Calculations on CuAu-ordered Ga₀.₅Al₀.₅As (space group P4̄m2) (+1% biaxial strain in the (001) plane) with HSE06@PBE yield a calculated band-gap energy of 1.42 eV.
Calculations on SnGeBi₂Te₅ (space group R3m) (+1.5% shear strain between [1-100] and [0001]) with rev-vdW-DF2 (remark: doubtful: the k-points may have missed a band edge, or a crossing of bands) yield a calculated minimum vertical band gap of 0.380 eV.
With DFT-PBE, we obtain for TiSiO₄ (space group F4̄3m) a volume of 20.9 Å³ per atom.
Calculations on FeTeSe (space group Pmn2₁) with DFT-PBEsol (remark: without LO-TO splitting) yield an ω_max(Γ) of 296 1/cm.
With SevenNet-l3i5 (machine-learned potential), we obtain for SnPbO₃ (space group Amm2) a volume of 14.4 Å³ per atom. In experiments on SnPbO3 (Fd-3m), the volume is 15.39 Å³/atom (diffraction).
With DFT-PBE, we obtain for Ru₂RhTa (space group P4/mmm) a near-Fermi-level density of states (DOS, window half-width ≈ 0.2 eV) of 0.951 states/eV per atom and an average Fermi velocity of 4.719 10⁵ m/s.
With DFT-PBEsol, we obtain for Pt (space group Fm-3m) a ρ of 21.44 g/cc, a mean nearest-neighbour (NN) spacing of 2.775 Å, a lattice parameter a of 3.924 Å and a mean distance d_avg of the 12 nearest atoms from the Pt site of 2.775 Å. Experiment gives Pt (Fm-3m) a density of 21.5 g/cm³ (cubic, 298 K) and a = 3.92 Å (cubic).
With DFT-PBE, we obtain for TaSbO5 (space group Pm) (+1.6% biaxial strain in the (100) plane) a m_e* of 0.48 m0.